DFT results

DFT-PBE run on GaHfTaO6 in P42nm, at 7.5 GPa finished: volume per atom = 11.3 Å^3/atom
SCAN run on TiAu in Pmma, No. 51, P = 9 GPa finished: electronic DOS in a window of about ±0.4 eV centered on the Fermi energy = 0.652 states/eV per atom, spin polarisation near the Fermi level = 28.97 %, largest single-site spin moment (m_max) = 0.752 μB [observed: TiAu (Pmma): ordered moment = 0.15 μB (for Ti, at 2 K, by neutron diffraction, on a polycrystal)]